S substituting for As in K3Li3PAs in R3m (1 in 4) was studied in DFT (PBEsol), where its unit cell dimension a equals 5.869 Å, its cell length c equals 21.52 Å, its ⟨d⟩ from the doped site to its 3 NNs equals 2.327 Å and its ΔV_atom/V_atom equals -0.336 %.

Within DFT (PBEsol), a Rb_Ba center in cubic BaSrNiWO6 in #216 (1 in 4) is found to have a unit cell dimension a of 7.898 Å, a ⟨d⟩ from the doped site to its 12 NNs of 2.828 Å and a ΔV_atom/V_atom of -1.214 %.

ZrWN2O2 in C2/m was studied in DFT (PBEsol), where its unit cell dimension a equals 13.20 Å, its unit-cell parameter b equals 3.891 Å, its cell length c equals 6.781 Å, its ρ equals 6.684 g cm⁻³, its mean nearest-neighbor separation equals 1.940 Å and its conventional unit cell angle β equals 107.0 degrees.

Within r²SCAN+D3(BJ), W2MoS4Se2 in Cm is found to have a unit cell dimension a of 15.66 Å, a unit-cell parameter b of 3.217 Å, a cell length c of 7.308 Å, a ρ of 7.358 g cm⁻³, a mean nearest-neighbor separation of 2.426 Å and a conventional unit cell angle β of 113.2 degrees.

Within DFT (LDA), wurtzite BP in #186 is found to have a unit cell dimension a of 3.159 Å, a cell length c of 5.242 Å, a ρ of 3.063 g cm⁻³, a mean nearest-neighbor separation of 1.940 Å and a shortest interatomic distance d_min of 1.940 Å. As measured, BP (cubic, F-43m) has a density of 2.97 g/cm³ (theoretical density).

Within DFT (PBEsol), trigonal Ba-Mg-Bi compound BaMg2Bi2 in #164 is found to have a unit cell dimension a of 4.852 Å and a cell length c of 8.163 Å. In the lab, it shows a = 4.86, c = 8.22 Å (Al2CaSi2 type, X-ray diffraction).

Within DFT (r2SCAN), rhombohedral lanthanum yttrium aluminum oxide (LaYAl2O6) in #155 is found to have a unit cell dimension a of 5.320 Å and a cell length c of 12.91 Å.

Within DFT (PBEsol), a Hf_Ti center in hcp Ti (2.78% Hf) is found to have a unit cell dimension a of 2.903 Å, a cell length c of 4.596 Å, a ⟨d⟩ from the doped site to its 12 NNs of 2.911 Å and a ΔV_atom/V_atom of 0.815 %.

Within DFT (PBEsol), a freestanding sheet of GeMoO3 is found to have a unit cell dimension a of 4.816 Å, a mean nearest-neighbor separation of 1.933 Å, a vertical distance between the top and bottom atoms of 4.567 Å and an average distance d_avg from Mo to the 6 nearest atoms of 2.013 Å.

cubic double perovskite Cs2AgInBr6 was studied in DFT (PBEsol), where its unit cell dimension a equals 10.91 Å, its ρ equals 4.944 g cm⁻³, its mean nearest-neighbor separation equals 2.935 Å and its average distance d_avg from Cs to the 12 nearest atoms equals 3.859 Å. In the lab, it shows a = 11 Å (cubic double perovskite, powder, XRD).

hexagonal lanthanum zinc silicide (LaZn3Si2) in #191 was studied in DFT (PBEsol), where its unit cell dimension a equals 5.545 Å, its cell length c equals 3.972 Å, its ρ equals 6.142 g cm⁻³, its mean nearest-neighbor separation equals 2.659 Å and its average distance d_avg from La to the 18 nearest atoms equals 3.341 Å.

Within DFT (PBE), cubic In4Sb3As in #215 is found to have a unit cell dimension a of 6.527 Å.